## hexagonal Cu₂FeSe₃ (P6̄m2)
DFT (PBE) results
remark: not the ground state
calculated density: 5.617 g/cm³
mean nearest-neighbour (NN) spacing: 2.392 Å
unit-cell parameter a: 4.036 Å
unit cell dimension c: 17.59 Å
Fe-site bond length averaged over the 4 nearest neighbours: 2.428 Å

## orthorhombic ordered Hf₀.₅Ti₀.₅O₂ (Pmc2₁), +0.75% biaxial strain in the (100) plane
r2SCAN+D3(BJ)-ATM results
electron effective mass: 1.62 m0

## tetragonal BaCuZrO₄ (I4mm), at 8 GPa
PBE+U results
remark: doubtful
near-Fermi-level density of states (DOS, window half-width ≈ 0.2 eV): 0.091 states/eV per atom

## rhombohedral elemental bismuth, at 3 GPa
SevenNet-l3i5 (machine-learned potential) results
mean atomic volume: 34.4 Å^3/atom
lab value: Bi (R-3m) at ambient pressure: volume 35.38 Å³/atom (diffraction)